Computed values

| formula | symmetry | case | method | remark | result | observed |
|---|---|---|---|---|---|---|
| FeMnAl2 | P4/mmm | - | SevenNet-0 (machine-learned potential) | - | bulk modulus B 149 GPa | - |
| Sn2TaS2Se4 | C2/m | +2.25% shear deformation between [010] and [100] | r2SCAN+rVV10 | - | near-Fermi-level density of states (DOS, window half-width ≈ 0.2 eV) 0.184 states/eV per atom | - |
| Ir4Al5 | P-1 | - | HSE12s+SOC | - | near-Fermi-level density of states (DOS, window half-width ≈ 0.2 eV) 0.165 states/eV per atom | - |
| CuPd3Pt2 | P4/mmm | - | PET-OMat-S (machine-learned potential) | - | lowest zone-center optical phonon frequency (negative if imaginary) 58.54 cm⁻¹ | - |
| Sc2TiZnN | P4/mmm | - | PET-OMat-S (machine-learned potential) | - | volume per atom 15.9 A^3/atom | - |
| ReWMoNbSe8 | Pmm2 | +1.5% equibiaxial strain in (010) | r2SCAN+D3(BJ) | - | lattice parameter along the a axis 3.412 Å; b 12.62 Å; unit-cell parameter c 5.871 Å; D_calc 7.821 g/cm^3; average nearest-neighbor distance 2.533 Å; min. Se–1NN distance 2.512 Å | - |
| Al2PAs | R3m | -1.6% equibiaxial strain in (10-10) | HSE06 | - | calculated band gap 1.91 eV | - |
| CoPbS2 | P4/nmm | ferromagnetic configuration | r²SCAN | doubtful: it includes the strain energy of another functional's geometry | formation enthalpy -0.37 eV atom⁻¹ | - |
| MnScNa2O4 | P2/m | - | PBEsol+DMFT | - | long-time d-shell moment in the paramagnet (maximum over sites) 3.919 Bohr magnetons; largest instantaneous d-shell moment m_inst 3.997 Bohr magnetons | - |
| Y2Ba2Ge2O | I4/mmm | - | rMS-RPBEl | - | formation enthalpy -1.37 eV atom⁻¹ | - |
| Cs2SiH6 | Fm-3m | - | r2SCAN+D3(BJ) | - | volume per atom 16.7 A^3/atom | - |
| SnAl2BaO6 | P4/mmm | - | AM05 | - | near-Fermi-level density of states (DOS, window half-width ≈ 0.2 eV) 0.225 states/eV per atom | - |
| Hg3CdTe4 | Pmn21 | -0.75% equibiaxial strain in (001) | PBEsol | - | E_strained − E_unstrained 0.981 meV/atom; average of the two in-plane principal stresses (tension taken as positive) -0.575 GPa | - |
| RuIr2Co | Pmmm | spins up-up-down | MS0 | doubtful | relative energy vs. the run started with all spins parallel 28.70 meV per Co atom | - |
| AlGaPd2Li4 | P-6m2 | - | HSE06 | - | near-Fermi-level density of states (DOS, window half-width ≈ 0.2 eV) 0.303 states/eV per atom | - |
| FeBSi | C2/m | - | MACE-MPA-0 (machine-learned potential) | - | volume per atom 9.8 A^3/atom | - |
| Cd3GeS3Te | Amm2 | -3% equibiaxial strain in (001) | GLLB-SC | - | electron band mass 0.39 m_0 | - |
| Mo4Ru3Co | I4/mmm | - | SevenNet-0 (machine-learned potential) | - | lowest zone-center optical phonon frequency (negative if imaginary) 14.63 cm⁻¹ | - |
| Ag2Se | Cmcm | - | SevenNet-l3i5 (machine-learned potential) | doubtful: it relaxed to a cell whose proportions differ from the given one's by over 8% | arithmetic mean of the Voigt and Reuss shear moduli 7.63 GPa; VRH-averaged elastic modulus E 20.61 GPa; Poisson's ratio (Hill) 0.350; polycrystalline longitudinal sound velocity 2.259 km/s; polycrystalline transverse sound velocity 1.085 km/s; θ_D from elastic constants 123.9 K | Ag2Se (P212121): Debye temperature 141 K (298 K) |
| wurtz-stannite Cu2MgSiS4 | - | - | PBEsol | - | calculated band gap 1.76 eV | band gap 3.2 eV (orthorhombic) |
| Ag7Pt | C2/m | - | r2SCAN+rVV10 | - | near-Fermi-level density of states (DOS, window half-width ≈ 0.2 eV) 0.285 states/eV per atom | - |
| AlGaS2 | P-6m2 | - | HSE06+D3 | - | volume per atom 22.0 A^3/atom | - |
| CsCl-type CsBr | Pm-3m | -0.8% equibiaxial strain in (110) | DD-r2SCANH | - | calculated band gap 7.13 eV | unstrained CsBr (Pm-3m): band gap 7.3 eV |
| Ag4Cu5Al3 | P3m1 | - | HSE06 | - | calculated band gap 0.00 eV | - |